Simulation summary

We ran r2SCAN on MgTaNbO6 (#113) (uniaxially strained by -2.4% along [001]) and found that its lowest optical phonon at the zone centre (negative if imaginary) is -58.41 cm⁻¹, its mean electronic relative permittivity is 4.998, its long-wavelength refractive index (mean over directions) is 2.236 and its birefringence (extraordinary less ordinary index) is 0.091.
We ran PBEsol on ordered PbZr0.5Ti0.5O3 (#99) (uniaxial strain ∥ [100]: +1.5%, transverse dimensions constant) and found that its mean distance to the nearest neighbour is 2.065 Å, its shortest distance from Zr to its first shell of neighbours is 1.955 Å and its longest distance from Zr to its first shell of neighbours is 2.072 Å.
We ran PBEsol on nitratine (NaNO3) (#167) and found that its static permittivity is 5.5. When it is measured, the static permittivity is 5.2 (293 K).
We ran PBE on L10 NiFe and found that its lattice constant a is 2.515 Å, its lattice constant c is 3.575 Å, its density is 8.409 g/cm³ and its mean distance to the nearest neighbour is 2.515 Å. When NiFe (P4/mmm) is measured, a = 2.533, c = 3.582 Å (tetrataenite, X-ray diffraction). When NiFe (tetrataenite, P4/mmm) is measured, the density is 8.275 g/cm³ (calculated from cell).
We ran PET-OMat-S (machine-learned potential) on Nb2MoGeSi5 (#8) and found that its lowest optical phonon at the zone centre (negative if imaginary) is 140.2 cm⁻¹.
When SO2 (Pmc21) is calculated with HSE06@PBE, the theoretical band gap is 5.67 eV.
When Cs4BiNbCl12 (#166) is calculated with PBE, the hole mass (harmonic mean over directions) is 3.353 m_e.
We ran PBE on InGa2As2Sb (#156) and found that its volume is 27.9 Å³/atom.
We ran bond-order (force field) on CdZn7Te8 (R3m) and found that its shear modulus (Hill average) is 19.97 GPa, its Young's modulus (Hill average) is 53.26 GPa, its elastic constant C11 is 79.77 GPa, its elastic constant C12 is 40.15 GPa, its elastic constant C13 is 37.62 GPa and its elastic constant C33 is 90.28 GPa.
We ran PBE on CdCoF4 (#65) (sheared by +3% between the [001] and [100] axes) and found that its net moment is 0.50 μB/atom.
When Nb2Ge3C5 (#160) is calculated with LAK, the density of states within about 0.2 eV of the Fermi level is 0.325 states/eV per atom.
We ran PET-MAD-S 1.6 (machine-learned potential) on LiPt4Au2Cd (Pmmm) (-1.2% biaxial strain in the (001) plane) and found that its volume is 15.9 Å³/atom.
We ran rigid-ion Morse (force field) on CoAl2O4 (Fd-3m) (remark: without LO-TO splitting) and found that its top optical phonon is 935 cm-1. In experiments on it, the highest zone-centre phonon is 755 cm⁻¹ (single crystal, Raman).
When FeCu (#166) is calculated with PET-OMat-S (machine-learned potential), the energy of formation is 0.16 eV/atom. Experimentally, FeCu (alloy, Fm-3m) has a formation enthalpy of 25.99 kJ/mol (DSC heat of decomposition into Fe and Cu).
We ran PBEsol on hexagonal GaN and found that its elastic constant C33 is 381.5 GPa, its elastic constant C44 is 91.48 GPa, its Poisson's ratio (Hill average) is 0.261, its Vickers hardness (empirical estimate) is 16.18 GPa, its longitudinal speed of sound in a polycrystal is 7.365 km/s and its transverse speed of sound in a polycrystal is 4.187 km/s. In the lab, it shows a C33 of 398 GPa (wurtzite), a C44 of 105 GPa (single crystal, 300 K), a Poisson's ratio of 0.255 (isotropic average of measured elastic constants), a microindentation hardness of 10.2 GPa (wurtzite), a longitudinal speed of sound of 8 km/s (wurtzite) and a transverse speed of sound of 4.444 km/s (single crystal, average of measured single-crystal elastic constants).
When Y3InN4 (R-3m) (-1.6% uniaxial strain along [0001]) is calculated with PBEsol, the energy relative to the unstrained cell is 3.215 meV/atom and the uniaxial stress, positive in tension is -4.447 GPa.
We ran vdW-DF-cx on Ba2ZrTiO6 (Pmm2) (-0.5% biaxial strain in the (010) plane) and found that its mean electron mass is 0.69 m_e.
When wurtzite ZnSe (#186) (+1% biaxial strain parallel to (0001)) is calculated with PBE, the theoretical band gap is 1.18 eV. Measurements on unstrained ZnSe (wurtzite, P63mc) find a band gap of 2.8 eV (0 K, direct).
We ran PBEsol on PtCu (#221) and found that its theoretical band gap is 0.00 eV.
When SrTiO3 (#74) is calculated with PBEsol, the mean electron mass is 0.58 m_e. As measured, SrTiO3 (Pm-3m) has an electron mass of 1.8 mₑ (roughly, a density-of-states mass, at light doping, below 9 K, from the electronic specific heat, on Nb-doped single crystals).
When ordered GaP0.5As0.5 (#156) (lattice fixed to that of Al2PAs) is calculated with GFN1-xTB (tight binding), the shear modulus (Hill average) is 37.30 GPa, the Young's modulus (Hill average) is 98.59 GPa, the elastic constant C11 is 146.6 GPa, the elastic constant C12 is 71.64 GPa, the elastic constant C13 is 54.53 GPa and the elastic constant C33 is 173.9 GPa.
We ran r2SCAN on InLiO (#123) (+1.5% equibiaxial strain in (001), other strain components zero) and found that its density of states within about 0.2 eV of the Fermi level is 0.133 states/eV per atom, its energy relative to the unstrained cell is 3.056 meV/atom and its mean in-plane stress, positive in tension is 2.327 GPa.
We ran PBE on Hf2Ti2VN5 (#12) (+2% equibiaxial strain in (001), other strain components zero) and found that its theoretical band gap is 0.00 eV.
We ran rev-vdW-DF2 on ordered CsGe0.5Sn0.5BrCl2 (#139) (remark: without LO-TO splitting) and found that its top optical phonon is 232 cm-1.
When Bi2Sr2CaCu2O8 (Bi2212) (#139) is calculated with RPBE (remark: doubtful: it includes the strain energy of another functional's geometry), the energy of formation is -1.48 eV/atom.
When ordered Mg0.6Zn0.4O (#166) is calculated with SCAN, the mean electron mass is 0.35 m_e.
We ran PBE+D3(BJ) on Bi2Se3 (#62) (-0.8% biaxial strain parallel to (010)) and found that its longest distance from Se to its first shell of neighbours is 3.103 Å and its strain normal to the (010) plane is 0.568 %.
We ran PBE on Li2AgAlN2 (#31) (at 12 GPa) and found that its lattice constant a is 3.122 Å, its lattice constant b is 7.975 Å, its lattice constant c is 4.694 Å, its density is 5.021 g/cm³, its mean distance to the nearest neighbour is 1.940 Å and its shortest distance from Ag to its first shell of neighbours is 2.263 Å.
When NbAg (P4/mmm) (on the lattice of NbRu) is calculated with r2SCAN (remark: doubtful), the mean Fermi velocity is 3.748 10⁵ m/s.
When RuNiGe4 (#166) (+1% biaxial strain parallel to (10-10)) is calculated with PBEsol, the density of states within about 0.2 eV of the Fermi level is 0.484 states/eV per atom, the energy relative to the unstrained cell is 1.241 meV/atom and the mean in-plane stress, positive in tension is 1.389 GPa.
We ran PBE on ordered GaP0.5As0.25Sb0.25 (#82) (+1.6% equibiaxial strain in (110), other strain components zero) and found that its theoretical band gap is 0.59 eV.
We ran r2SCAN on CuAu-I ordered Ga0.5In0.5As (+1% biaxial strain parallel to (001)) and found that its volume is 25.8 Å³/atom.